1. boron nitride (F-43m), uniaxial strain ∥ [110]: +1.2%: GW (G0W0@PBE) theoretical band-gap energy 5.87 eV; vs lab value: unstrained BN (zincblende, F-43m): band gap 6.4 eV (300 K)
2. iron diarsenide (Pnnm), uniaxial strain ∥ [100]: +3%: GGA-PBEsol cell volume per atom 14.9 Å³ per atom; vs lab value: unstrained FeAs2 (Pnnm): volume 15.24 Å³/atom (diffraction)
3. lithium fluoride, biaxially strained by +1% in the (111) plane, cell otherwise fixed: GGA-PBEsol (remark: doubtful) m_e* 0.78 m₀
4. caesium auride (Pm-3m), +1% (001) biaxial strain: PBEsol+D3(BJ) cell volume per atom 33.2 Å³ per atom; vs lab value: unstrained CsAu (Pm-3m): volume 38.71 Å³/atom (diffraction)
5. RuWMo2 (Fm-3m), cell parameters taken from NbWMo2: DFT-LDA mean density of states in a window of roughly ±0.2 eV centred on E_F 1.319 states/eV per atom, average v_F 3.499 10⁵ m/s
6. Pd2AuCuSn (P3m1): PET-MAD-S 1.6 (machine-learned potential) lowest optical phonon frequency at Γ (imaginary shown as negative) 65.31 cm⁻¹
7. zircon-type LuVO4 (I41/amd): WC harmonic average of the effective mass of holes over crystal directions 5.834 m₀
8. calcium carbodiimide (R-3m), pressure: 20 GPa: revPBE theoretical lowest direct band-gap energy E_dir 3.977 eV
9. Si4GeC3 (P-43m): PET-OMAD-S (machine-learned potential) cell volume per atom 12.6 Å³ per atom
10. Mg8SiGe3 (Pm-3m): HSE (remark: doubtful: it includes the strain energy of another functional's geometry) energy relative to the composition-weighted average of Mg2Si and Mg2Ge in their Fm-3m forms 0.041 meV atom⁻¹
11. rock-salt lanthanum monotelluride (Fm-3m): DFT-LDA mean density of states in a window of roughly ±0.2 eV centred on E_F 0.555 states/eV per atom, average v_F 8.505 10⁵ m/s, Hill-averaged shear modulus G_H 24.57 GPa, VRH Young's modulus 65.70 GPa, C11 175.2 GPa, C12 13.17 GPa
12. wurtzite SiGe (P63mc), -2.4% (0001) biaxial strain: r²SCAN lattice parameter a 3.809 angstrom, c lattice constant 6.497 angstrom, mass density 4.097 g/cm^3, mean nearest-neighbour (NN) spacing 2.356 angstrom, shortest Ge–neighbor distance in the first coordination shell 2.356 angstrom, first-shell Ge bond distance (max.) 2.402 angstrom
13. gallium monoarsenide, pressure: 3 GPa: GW (G0W0@LDA) theoretical band-gap energy 1.32 eV; vs lab value: GaAs (zincblende, F-43m) at ambient pressure: band gap 1.43 eV
14. Ga2NP (R3m): PET-OMAD-S (machine-learned potential) E_f -0.25 eV atom⁻¹
15. Heusler TiCu2Al: optB88-vdW cell volume per atom 13.6 Å³ per atom; vs lab value: volume 13.66 Å³/atom (diffraction)
16. B32 LiGa, -3% (001) biaxial strain: GGA-PBEsol lowest optical phonon frequency at Γ (imaginary shown as negative) 173.3 cm⁻¹, 300 K lattice-scattering resistivity in the basal plane 39.32 uOhm cm, c-axis resistivity due to electron-phonon scattering at 300 K 33.41 uOhm cm, electron-phonon mass enhancement parameter λ 0.404
17. elemental silicon, pressure: 4 GPa: GGA-PBE K_0 106 GPa; vs lab value: Si (Fd-3m) at ambient pressure: bulk modulus 99 GPa (experimental reference value)
18. LiMgAs (F-43m): PET-OMAD-S (machine-learned potential) isotropic Poisson ratio (VRH) 0.229, aggregate compressional wave velocity V_P 5.648 km s⁻¹, transverse wave speed c_T in a polycrystalline solid 3.347 km s⁻¹, Debye characteristic temperature from elastic data 410.7 K
19. TaNbB2 (P4/mmm): r²SCAN mass density 10.10 g/cm^3, mean nearest-neighbour (NN) spacing 2.299 angstrom, lattice parameter a 3.251 angstrom, c lattice constant 4.597 angstrom, mean distance between the boron site and the 6 closest atoms 2.299 angstrom
20. rock-salt TaC (Fm-3m), +3.6% uniaxial strain along [001], other dimensions held: GGA-PBEsol (remark: doubtful) electron-phonon resistivity at 300 K 20.8 uOhm cm; vs lab value: unstrained TaC (NaCl type, Fm-3m): resistivity 30 μΩ cm
21. chalcopyrite lithium indium ditelluride: GGA-PBEsol cell volume per atom 32.4 Å³ per atom
22. GaAl2P2Sb (P3m1): DFT-LDA theoretical lowest direct band-gap energy E_dir 0.490 eV
23. trilithium antimonide (Fm-3m): PBEsol+D3 m_e* 0.36 m₀
24. rock-salt scandium monosulphide (Fm-3m): r²SCAN mean density of states in a window of roughly ±0.2 eV centred on E_F 0.514 states/eV per atom, average v_F 7.509 10⁵ m/s, direction-averaged Drude plasma frequency 6.694 eV, bulk resistivity × MFP, directional mean 8.658 10⁻¹⁶ Ω m²